DFT results

NASICON-type RbTi$_{2}$(PO$_{4}$)$_{3}$ by BEEF-vdW => bulk modulus 113 GPa [experiment: bulk modulus = 104 GPa (R-3c, single crystal, high-pressure single-crystal XRD)]
Y$_{3}$Ga$_{5}$O$_{12}$ (Ia$\bar{3}$d) by r2SCAN+D3 => bulk modulus 179 GPa [experiment: bulk modulus = 175 GPa (garnet, single crystal, from measured elastic constants, Brillouin scattering)]
akimotoite (MgSiO3) (R-3) by revPBE => bulk modulus 179 GPa [experiment: bulk modulus = 210 GPa (ilmenite, 298 K, adiabatic)]
LiCaAlF$_{6}$ (P$\bar{3}$1c) by PBEsol => bulk modulus 70 GPa
antifluorite Na$_{2}$S (Fm$\bar{3}$m) by BLYP => bulk modulus 26 GPa [experiment: bulk modulus = 49.4 GPa (antifluorite, isothermal, literature value used as model input)]
BeAlSiO4(OH) (P21/c) by rVV10 => bulk modulus 145 GPa [experiment: bulk modulus = 159 GPa (euclase, single crystal, isothermal, pressure derivative assumed 4, static compression)]
europium iron garnet (Eu$_{3}$Fe$_{5}$O$_{12}$) by PBEsol => bulk modulus 139 GPa [experiment: bulk modulus = 155 GPa (garnet, single crystal, 298 K, from single-crystal stiffnesses)]
chalcopyrite CuInTe$_{2}$ by LDA => bulk modulus 56 GPa [experiment: bulk modulus = 36 GPa]
szomolnokite (FeSO$_{4}$·H$_{2}$O) (C2/c) by BLYP => bulk modulus 41 GPa [experiment: bulk modulus = 45 GPa (high-pressure diffraction)]
smithsonite (ZnCO3) (R-3c) by r2SCAN+D4, Reuss's bound, as under hydrostatic pressure => bulk modulus 134 GPa [experiment: bulk modulus = 124 GPa]
ScAlO3 perovskite (Pnma) by vdW-DF2 => bulk modulus 194 GPa [experiment: bulk modulus = 218 GPa (orthorhombic perovskite, 298 K)]
LiH (Fm$\bar{3}$m) by PBEsol, Reuss's bound at 300 K, on the crystal relaxed again in that => bulk modulus 30 GPa [experiment: bulk modulus = 31.3 GPa (single crystal, 298 K, natural Li isotopes, adiabatic)]
α-Zr by MS2 => bulk modulus 97 GPa [experiment: bulk modulus = 91 GPa (polycrystal, crystal bar)]
delta-AlO(OH) (Pmn2$_{1}$) by vdW-DF3-opt2 => bulk modulus 170 GPa [experiment: bulk modulus = 162.9 GPa (single crystal, Brillouin scattering)]
hexagonal close-packed Y by SCAN => bulk modulus 40 GPa [experiment: bulk modulus = 41.3 GPa (275 K)]
Ca$_{3}$Al$_{2}$Si$_{3}$O$_{12}$ (Ia$\bar{3}$d) by r2SCAN, Reuss's bound at 300 K => bulk modulus 164 GPa [experiment: bulk modulus = 169 GPa (garnet, adiabatic)]
Ca$_{3}$Cr$_{2}$Si$_{3}$O$_{12}$ garnet by RPBE => bulk modulus 131 GPa [experiment: bulk modulus = 164.2 GPa (polycrystal, 300 K, X-ray compression)]
rock-salt LiI by PET-OMAD, Reuss's bound at 300 K, on a structure that the potential relaxed and DFT didn't => bulk modulus 17 GPa [experiment: bulk modulus = 17.2 GPa (rock-salt)]
Be (P6$_{3}$/mmc) by HSEsol => bulk modulus 126 GPa [experiment: bulk modulus = 114.3 GPa (single crystal, 300 K, Reuss value from measured single-crystal elastic constants)]
rhombohedral BiFeO3 (R3c) by r2SCAN+U => bulk modulus 112 GPa [experiment: bulk modulus = 100 GPa (powder, synchrotron XRD in a diamond anvil cell at room temperature)]
bcc Na by LDA => bulk modulus 9 GPa [experiment: bulk modulus = 6.8 GPa (experimental value quoted from Kittel's table)]
211 MAX phase Ta$_{2}$AlC by rVV10 => bulk modulus 193 GPa [experiment: bulk modulus = 251 GPa (MAX phase)]
Be4Si2O7(OH)2 (Cmc21) by r2SCAN+D4 => bulk modulus 75 GPa [experiment: bulk modulus = 72 GPa (bertrandite, high-pressure X-ray diffraction)]
KTaO$_{3}$ (Pm$\bar{3}$m) by LAK => bulk modulus 210 GPa [experiment: bulk modulus = 235 GPa (cubic perovskite, adiabatic)]
MgAl2O4 spinel (Fd-3m) by r2SCAN, Reuss's bound at 300 K => bulk modulus 193 GPa [experiment: bulk modulus = 197 GPa (spinel)]
sanmartinite (ZnWO$_{4}$) by revTPSS => bulk modulus 155 GPa [experiment: bulk modulus = 145 GPa (wolframite, powder, high-pressure x-ray diffraction)]
MnSiO$_{3}$ (P2$_{1}$/c) by r2SCAN0, Reuss's bound, as under hydrostatic pressure => bulk modulus 72 GPa [experiment: bulk modulus = 102 GPa (clinopyroxene P21/c)]
fluorite EuF$_{2}$ by RPBE => bulk modulus 55 GPa [experiment: bulk modulus = 64.4 GPa (fluorite, 300 K, adiabatic, ultrasonic pulse)]
orthorhombic ZnSb (Pbca) by OFR2 => bulk modulus 58 GPa [experiment: bulk modulus = 54.8 GPa (roughly, at 300 K, from ultrasonic elastic constants)]
BaV$_{6}$O$_{11}$ (P6$_{3}$/mmc) by r2SCAN => bulk modulus 202 GPa
chalcopyrite CuGaS2 (I-42d) by rVV10, under hydrostatic pressure => bulk modulus 74 GPa [experiment: bulk modulus = 94 GPa (chalcopyrite)]
GdB$_{6}$ (Pm$\bar{3}$m) by r2SCAN+rVV10 => bulk modulus 181 GPa [experiment: bulk modulus = 190 GPa (single crystal, 298 K, X-ray compression)]